Within DFT (PBEsol), a sheet of TaSn2Se6 is found to have an a-axis length of 3.667 Å, a b of 10.24 Å, an average nearest-neighbor distance ⟨dNN⟩ of 2.625 Å, an out-of-plane distance between the outermost atoms of 3.255 Å and a mean separation ⟨d⟩ between tantalum and its 6 closest neighbors of 2.591 Å.

Within DFT (r2SCAN), a neutral Ti vacancy (next to 3 C and 3 N) in Hf3Ti3C2N4 [Cm] (36-atom cell, from the pure elements) is found to have a defect formation energy of 4.80 eV.

Within DFT (PBE), a neutral vacancy on the Bi sublattice (4-fold site) in a sheet of Bi₂OSe₂ (simulation box of 20 atoms) is found to have an out-of-plane distance between the outermost atoms of 13.77 Å, an avg. 1NN radial relaxation around the defect (+ outward, − inward) of 0.228 Å and a maximum change in position of a host atom of 2.214 Å.

Within SevenNet-l3i5 (machine-learned potential), Cd on the Au site (next to 4 Bi and 8 Pd) in Pd₆Au₃In₂Bi [Fmmm, orthorhombic] (substituted fraction x = 1/6) is found to have an energy of substitution of -0.13 eV.

Within DFT (PBEsol), a neutral vacancy on the Br sublattice in rock-salt rubidium bromide [Fm3̄m, cubic] (32-atom supercell, Br-rich conditions) (remark: doubtful) is found to have a defect formation energy of 4.09 eV.

Within DFT (r2SCAN), ordered In₀.₂₅Ga₀.₅Al₀.₂₅P (010) [Cm, monoclinic] (3.9 Å thick layer) is found to have an EA of 3.69 eV.

Within revPBE, F on the O site (site 8 of 8) in VS₂O₈ [R3, rhombohedral] (substituted fraction x = 1/24) is found to have a calculated widest gap in the density of states around EF of 1.327 eV and a calculated ε(lowest unoccupied) − ε(highest occupied) of 0.148 eV.

Within rVV10, a neutral Te self-interstitial in ordered Ge₀.₅Si₀.₅CrTe₃ [R3, rhombohedral] (simulation box of 30 atoms) is found to have a maximum change in position of a host atom of 1.241 Å.

The (112̄0) face of pilsenite (Bi₄Te₃) (11.1 Å thick layer) was studied in SevenNet-l3i5 (machine-learned potential), where its surface energy equals 0.32 J/m².

Within DFT (PBEsol), lithium zirconium nitride (101̄1) [P3̄m1, trigonal] (10.0 Å thick layer) is found to have a VBM depth below vacuum of 3.53 eV.

A neutral vacancy on the Ti sublattice in tetragonal strontium titanate [I4/mcm, tetragonal] (30-atom simulation cell, with respect to the elemental phases) was studied in PET-OMat-S+D3(BJ) (machine-learned potential), where its defect formation energy equals 14.90 eV.

Experimentally, CoFe (Pm-3m) has an ordered moment of 2.8 μB (for Fe, ordered alloy, approximate, neutron diffraction and magnetization). Within DFT-LDA, CsCl-type CoFe is found to have an electronic density of states near the Fermi level (within about 0.2 eV) of 0.823 states/eV per atom, an average vF of 3.479 10⁵ m/s, a spin polarization P close to the Fermi level of -60.09 % and a highest spin magnetic moment among all atomic sites of 2.742 μB.

Within GLLB-SC, CdHgZnTe₃ (010) [Imm2, orthorhombic] (6.9 Å thick layer) is found to have a calculated band gap Eg of 2.00 eV.

Within DFT (PBEsol), Sn on the Si site in LaCuSi [P6₃/mmc, hexagonal] (substituted fraction x = 1/8) is found to have an electronic density of states near the Fermi level (within about 0.4 eV) of 0.606 states/eV per atom.

Within DFT (PBEsol), Zr substituting for Ta in Li2TaNbO6 [R3] (1 in 4) is found to have a total spin magnetic moment of the cell of 1 μB and a highest spin magnetic moment among all atomic sites of 0.088 μB.

Within DFT (PBE), CsRbPtCl6 [F-43m] is found to have a hole eff. mass (directional harmonic avg.) of 3.388 m_e, a maximum zone-centre phonon frequency ω_max of the modelled cell of 319.0 cm-1 and a ΔH_mix relative to Cs₂PtCl₆ (Fm3̄m) and Rb₂PtCl₆ (Fm3̄m) of 2.431 meV atom⁻¹.

Within DFT (PBE), 3C-silicon carbide (110) [F4̄3m, cubic] (H-terminated 15.5 Å slab) is found to have a VBM depth below vacuum of 5.05 eV.

Within DFT (PBE), ordered In₀.₄Ga₀.₆As (100) [Imm2, orthorhombic] (6.3 Å thick layer) is found to have an average nearest-neighbor distance ⟨dNN⟩ of 2.529 Å, a slab thickness between the outermost nuclei of 4.781 Å and a minimum atomic pair distance r_min of 2.470 Å.

Within DFT-LDA, Al₂NP (112̄0) [P3m1, trigonal] (5.2 Å thick layer) is found to have a surface energy of 0.91 J/m².

Within DFT (PBEsol), a nanosheet of BiSb₃S₂Te₄ (remark: doubtful) is found to have a hole eff. mass (directional harmonic avg.) of 0.456 m_e.

S substituting for N (site 2 of 8) in TiGe3Si2N8 [Pm] (1 in 24) was studied in hybrid DFT (HSE06), where its calculated widest gap in the density of states around EF equals 1.990 eV, its calculated ε(lowest unoccupied) − ε(highest occupied) equals 1.185 eV, its total spin magnetic moment of the cell equals 1 μB and its highest spin magnetic moment among all atomic sites equals 0.391 μB.

Within PBE+D3(BJ), Ag2CuAl2 [C2/m] (remark: doubtful: it includes the strain energy of another functional's geometry) is found to have a formation energy per atom of -0.05 eV per atom.

Within DFT (PBEsol), ordered GeS₀.₅Se₀.₅ (010) [Cm, monoclinic] (7.7 Å thick layer) is found to have an average nearest-neighbor distance ⟨dNN⟩ of 2.483 Å, a slab thickness between the outermost nuclei of 5.780 Å and a minimum atomic pair distance r_min of 2.414 Å.

Cd₃Mg₃S₄Se₂ [P3m1, trigonal] was studied in DFT-LDA, where its mean atomic volume equals 24.6 Å³ per atom.

A neutral vacancy on the Mg sublattice (site 2 of 3) in ordered Mg₂Hf₀.₅Ti₀.₅O₄ [P222₁, orthorhombic] (simulation box of 28 atoms) was studied in DFT (r2SCAN), where its avg. 1NN radial relaxation around the defect (+ outward, − inward) equals 0.157 Å and its maximum change in position of a host atom equals 0.246 Å.

ordered SrHf₀.₅Ti₀.₅O₃ (100) [I4/m, tetragonal] (11.2 Å thick layer) was studied in LDA+U, where its VBM depth below vacuum equals 6.28 eV.

In the lab, CdS (P63mc) shows an electron affinity of 4.5 eV (approximate value). cubic cadmium sulfide (110) [F4̄3m, cubic] (10.5 Å thick layer) was studied in SCAN, where its EA equals 4.37 eV.

Within DFT (PBE), BaSrAl7Ge [P4mm] is found to have an a-axis length of 4.570 Å and a c of 11.00 Å.

ordered HfSn₀.₅Si₀.₅O₄ [I4̄m2, tetragonal] was studied in DFT (PBE), where its a-axis length equals 6.747 Å and its c equals 6.417 Å.

Within SevenNet-0 (machine-learned potential), Sc₂OSSe [P6₃mc, hexagonal] is found to have a lowest optical-branch frequency at the BZ center (negative for an imaginary mode) of 42.50 cm-1.

In the lab, GeS (Pnma) shows an electron affinity of 4.11 eV (photoemission ionisation energy minus band gap). Within HSE06@PBE, a sheet of orthorhombic GeS [Pnma] (2 layers) is found to have an EA of 3.18 eV.

LaSi₂TaO₈ [I4̄m2, tetragonal] was studied in r²SCAN+D3(BJ)-ATM, where its mean atomic volume equals 11.7 Å³ per atom.